{"formula": "HgTe", "sg": "F-43m", "expt.": "volume 33.70 Å³/atom (diffraction)", "xc": "optPBE-vdW", "volume [Å³ per atom]": 37.4}
{"formula": "Mg5ZnTe6", "sg": "P-31m, #162", "xc": "HSE06", "remark": "without LO-TO splitting", "top optical phonon [cm⁻¹]": 295}
{"formula": "TiIr2In", "sg": "I4/mmm", "xc": "PET-OMAD-S (machine-learned potential)", "energy of formation [eV per atom]": -0.55}
{"formula": "Hf2SiP3", "sg": "P-4m2", "xc": "PBEsol", "resistivity times mean free path, ρλ (along c) [10⁻¹⁶ Ω m²]": 73.16}
{"formula": "ScPdCuGe2", "sg": "I-4m2, #119", "xc": "HSE06", "lowest optical phonon at the zone centre (negative if imaginary) [cm⁻¹]": 98.28}
{"formula": "NaLaVO4", "sg": "P4/nmm, #129", "xc": "HSE06", "remark": "not the ground state", "largest spin moment on one atom [μB]": 0.970}
{"formula": "As2S2Te", "sg": "R3m, #160", "xc": "r²SCAN+SOC", "hole mass (harmonic mean over directions) [m_e]": 0.446}
{"formula": "GeBiF5", "sg": "C2/c, #15", "xc": "r2SCAN", "calculated smallest direct gap [eV]": 3.525}
{"formula": "Mn2GeS4", "sg": "I-42m, #121", "xc": "PBEsol", "lowest optical phonon at the zone centre (negative if imaginary) [cm⁻¹]": 71.81}
{"formula": "Ba3GaN3", "sg": "P63/m, #176", "xc": "HISS", "calculated smallest direct gap [eV]": 1.635}
{"formula": "Al4AsSb3", "sg": "P-4m2, #115", "xc": "TPSS", "volume [Å³ per atom]": 28.1}
{"formula": "BeZn5S4Te2", "sg": "P3m1, #156", "xc": "PET-MAD-S 1.6 (machine-learned potential)", "lowest optical phonon at the zone centre (negative if imaginary) [cm⁻¹]": 36.34, "mean lattice thermal conductivity at 300 K [W/(m K)]": 15.35, "lattice thermal conductivity across the c axis at 300 K [W/(m K)]": 17.27, "lattice thermal conductivity along the c axis at 300 K [W/(m K)]": 11.51, "mean lattice thermal conductivity at 300 K with a single isotope of each element [W/(m K)]": 16.25}
{"formula": "PbTiO3", "sg": "Imma, #74", "expt.": "PbTiO3 (tetragonal, P4mm): highest zone-centre phonon 794 cm⁻¹ (single crystal, A1(LO3) mode, Raman)", "xc": "PBEsol", "remark": "without LO-TO splitting", "top optical phonon [cm⁻¹]": 757}
{"formula": "MoF3", "sg": "R-3c, #167", "xc": "PBEsol", "remark": "not the ground state; without LO-TO splitting", "top optical phonon [cm⁻¹]": 563}
{"formula": "RhPt5", "sg": "Cmmm, #65", "case": "+3% equibiaxial strain in (010), other strain components zero", "xc": "MACE-MPA-0 (machine-learned potential)", "energy relative to the unstrained cell [meV/atom]": 40.65, "mean in-plane stress, positive in tension [GPa]": 13.06}
{"formula": "Ti4Pt4In2BiSb", "sg": "I-4, #82", "xc": "PBEsol", "volume [Å³ per atom]": 19.8}